Simulation summary

crystal & space group & system & experimental value & theory & result \\
\hline
Be2Os(CN)6 & #71 & - & - & DFT (PBEsol) & volume 18.7 Å³/atom \\
Nd3NbO7 & Cmc21 & - & - & r2SCAN meta-GGA & shear modulus 70 GPa; Young's modulus 178 GPa \\
MgTiH4 & P4/mmm & - & - & r2SCAN meta-GGA & volume 8.0 Å³/atom \\
Lu2RuTl & P4/mmm & - & - & r2SCAN meta-GGA & volume 21.9 Å³/atom \\
Li2ZnBr4 & #31 & - & Li2ZnBr4 (Pnma): volume = 24.79 Å³/atom (diffraction) & r2SCAN+rVV10 & volume 26.6 Å³/atom \\
GeBr2 & #164 & - & - & r2SCAN+D4 & holes' least distance to the next band, among the states near their edge 1.26 eV; hole mass in the lightest direction 1.35 mₑ; hole mass in the heaviest direction 1.48 mₑ; holes' distance to the next band at their edge 1.58 eV; mean electron mass within the layers 0.30 mₑ \\
MgZnO2 & Pmc21 & - & - & an optimally tuned hybrid (PBE-based) & tuned share of exact exchange at short range 30.7 %; spread of the Wannier function that it's tuned on 0.89 Å² \\
AgGe2As3 & #36 & - & - & r2SCAN+D4 & volume 23.6 Å³/atom \\
RaPdPtO4 & Pnma & temperature: 300 & - & r2SCAN meta-GGA & lattice thermal conductivity in its best direction at 300 K by the Boltzmann equation in r2SCAN 17.00 W/(m K); mean lattice thermal conductivity with one isotope of each element at 300 K by the Boltzmann equation in r2SCAN 9.54 W/(m K); share of the heat-carrying phonons' scattering that is by four-phonon collisions at 300 K by the Boltzmann equation in r2SCAN 3 %; free path beyond which half of the heat is carried at 300 K by the Boltzmann equation in r2SCAN 21.7 nm; lattice thermal conductivity along a at 300 K by the Boltzmann equation in r2SCAN 3.29 W/(m K); lattice thermal conductivity along b at 300 K by the Boltzmann equation in r2SCAN 17.00 W/(m K) \\
AsTeBr & #12 & - & - & HSE06 hybrid DFT & calculated least direct gap 1.53 eV \\
CdV2O6 & C2/m & - & - & PBE0 & formation energy -2.20 eV/atom \\
Al4As2O9 & Pbam & - & - & HSE06 hybrid DFT & calculated band gap 5.22 eV \\
MoO3 & #20 & - & - & r2SCAN+D4 & magnetic moment 0.00 μB/atom \\
Pb2Cl3F & #115 & - & - & r2SCAN meta-GGA & magnetic moment 0.00 μB/atom \\
CaP2O6 & #110 & spin-unpolarized & CaP2O6 (phase not stated): density = 2.82 g/cm³ (298 K) & r2SCAN meta-GGA & density 2.54 g/cm³; cohesive energy 5.56 eV/atom \\
BeBP2 & #115 & - & - & r2SCAN meta-GGA & density 2.59 g/cm³; energy above competing phases 160 meV/atom; cohesive energy 4.45 eV/atom; states at Fermi level 0.16 per eV per atom \\